Debye temperature: theory against experiment

TiRh3 (Pm-3m)
- calculated, r²SCAN+D3: 505 K
- calculated, DFT (PBE): 476.8 K
- calculated, r²SCAN+rVV10: 502 K
- calculated, PBE0: 536 K
- calculated, r²SCAN+D4: 501 K
- calculated, HSE06 hybrid DFT: 524 K
- calculated, DFT (PBEsol): 500.1 K
- calculated, DFT-LDA: 512 K
- experiment: 526 K (calorimetric)

B-Gd2O3
- calculated, r2SCAN meta-GGA: 372 K
- experiment: 362 K (polycrystal, from elastic constants, sonic resonance)

Np (Pnma)
- calculated, CHGNet 0.3.0 (machine-learned potential): 159.6 K
- calculated, r2SCAN meta-GGA: 280 K
- calculated, DFT (PBEsol): 301.8 K
- experiment: 188 K (low-temperature value)
- experiment: 163 K (298 K, calorimetric)

rhombohedral Bi2Te3 (R-3m)
- calculated, DFT-LDA: 172 K
- calculated, r2SCAN meta-GGA: 115 K
- calculated, DFT (PBEsol): 162 K
- calculated, revTPSS: 142 K
- calculated, DFT (PBE): 108 K
- calculated, HSEsol: 157 K
- calculated, PBE0: 119 K
- calculated, BEEF-vdW: 101 K
- experiment: 155.5 K